Formula, Symmetry, Case, Functional, Mean atomic volume [Å³/atom], experimental value
tetragonal GeAs2, "P-42_1m, tetragonal", non-spin-polarized, r²SCAN+rVV10, 24.1, -
monoclinic MgNiGe3As4, "P2_1, monoclinic", -, r²SCAN+rVV10, 20.9, -
monoclinic Sn2GeO4, "Cc, monoclinic", -, r²SCAN+rVV10, 16.3, -
hexagonal ordered Ba0.5Ca0.5S, "P6_3/mmc, hexagonal", -, DFT (r2SCAN), 28.3, -
hexagonal ThCu5Sb3, "P6_3/mmc, hexagonal", -, r²SCAN+rVV10, 20.1, -
triclinic InSnSiSb, "P1, triclinic", -, r²SCAN+rVV10, 30.9, -
CrB-type NiB, -, -, DFT (r2SCAN), 7.9, volume = 8.02 Å³/atom (diffraction)
orthorhombic SmBe2ScS5, "Cmc2_1, orthorhombic", -, r²SCAN+rVV10, 18.3, -
Zr2CO2, P21/m, -, r²SCAN+rVV10, 12.2, -
orthorhombic CaY2OTe3, "Imm2, orthorhombic", -, r²SCAN+rVV10, 31.7, -
monoclinic LiVWO6, "Cm, monoclinic", -, DFT (r2SCAN), 11.6, -
cubic Cs2AgI, "Fm-3m, cubic", -, DFT (r2SCAN), 47.1, -
MgSiTeO5, P-1, -, r²SCAN+rVV10, 12.6, -
Co4NiIr5, Amm2, -, DFT (r2SCAN), 12.9, -
NaBi, P4/mmm, -, r²SCAN+rVV10, 27.7, -
monoclinic In2CrO3, "P2_1/c, monoclinic", -, r²SCAN+U, 15.1, -